Simulation summary

ThOPo (P4/nmm, No. 129), isolated sheet, N = 2 layers; HISS; calculated band gap: 1.54 eV
hafnium nickel germanide (HfNiGe) (F-43m, No. 216), (110)-oriented surface, slab thickness = 6.1 Å; GGA-PBEsol; calculated band gap: 0.00 eV
Ti2MoSb (P4/mmm), (110) surface, 9.6 Å film; HSE; calculated band gap: 0.00 eV
Mg5Sb (Cmmm), (100) surface, 6.6 Å film; r2SCAN+D3(BJ); calculated band gap: 0.00 eV
GeO (Pca21), sheet, 2 layers; rVV10; calculated band gap: 2.37 eV
Sr2ZnPAs, (100) film, about 14 Å thick (on the ordered crystal's own axes), with Bi for the outermost P; HSE12+SOC; calculated band gap: 0.00 eV
Mg4NiAu2 (R-3m), (10-10) surface, 6.4 Å film; HSE; calculated band gap: 0.00 eV
Ti3V2C5 (C2/m); r2SCAN+SOC; calculated band gap: 0.00 eV
SrAg2GeS4 (I222, No. 23); HSE; calculated band gap: 1.41 eV [experiment: SrAg2GeS4 (tetragonal Ag2BaGeS4 type, I-42m): band gap 1.73 eV (powder, diffuse reflectance)]
HfZrBr4Cl2 (C2); HSE06+D3(BJ); calculated band gap: 0.44 eV
MnP-type WP(010), slab thickness = 8.1 Å; HSE; calculated band gap: 0.00 eV [experiment: bulk WP (Pnma): band gap 0 eV (a metal, no gap)]
magnesium cadmium telluride (MgCd4Te5) (R3m, No. 160), (11-20)-oriented surface, slab thickness = 6.9 Å; HSE; calculated band gap: 2.42 eV
Sr-Rh-Sn compound SrRh2Sn2 (I4/mmm, No. 139), (101)-oriented surface, slab thickness = 8.2 Å; r2SCAN+SOC; calculated band gap: 0.00 eV
SnAu (Pm-3m), (110) surface, 7.4 Å film; HSE; calculated band gap: 0.00 eV [experiment: bulk SnAu (B8_1, P63/mmc): band gap 0 eV (a metal, no gap)]
Sb2GeO5 (Cmc2_1, No. 36); HSE; calculated band gap: 3.59 eV
InGaSb2 (I-42d), (110) surface, 8.9 Å film; WC; calculated band gap: 0.71 eV [experiment: bulk Ga0.5In0.5Sb (alloy, F-43m): band gap 0.43 eV]
PdAsO4(110) (I4_1md, No. 109), slab thickness = 9.2 Å; HSEsol (remark: doubtful); calculated band gap: 0.27 eV
B5P2AsSb2 (C2), (100) surface, 11.5 Å film; r²SCAN; calculated band gap: 0.45 eV
Mg2CdZnTe4 (R3m), (11-20) surface, 4.5 Å film; GGA-PBEsol; calculated band gap: 2.48 eV
Sc-Pd-Ni-Ga compound ScPdNiGa (F-43m, No. 216), (110)-oriented surface, slab thickness = 6.5 Å; r²SCAN; calculated band gap: 0.00 eV
iron cobalt germanide (Fe2Co5Ge) (Pbam, No. 55), (100)-oriented surface, slab thickness = 4.9 Å; r²SCAN; calculated band gap: 0.00 eV
Mn-Fe-Ni compound MnFe2Ni (P4mm, No. 99), (110)-oriented surface, slab thickness = 6.9 Å; GGA-PBEsol (remark: doubtful); calculated band gap: 0.00 eV
BaRhPdSb2, (100) film, about 9 Å thick (on the ordered crystal's own axes); HSE; calculated band gap: 0.00 eV
magnesium tantalum germanide (MgTaGe) (P4/nmm, No. 129); HSE12s; calculated band gap: 0.00 eV